CuB2O4 in I-42d; r²SCAN+U; mean atomic volume: 9 Å³/atom [lab value: volume = 8.90 Å³/atom (diffraction)]
NaYMgTeSe2 in R3m; r2SCAN; mean atomic volume: 28 Å³/atom
intermetallic MoRe$_{3}$Os$_{4}$ in Pmm2, no. 25; r2SCAN; mean atomic volume: 14 Å³/atom
scandium zirconium nitride (Sc$_{6}$ZrN$_{7}$) in R-3, no. 148; r2SCAN; mean atomic volume: 11 Å³/atom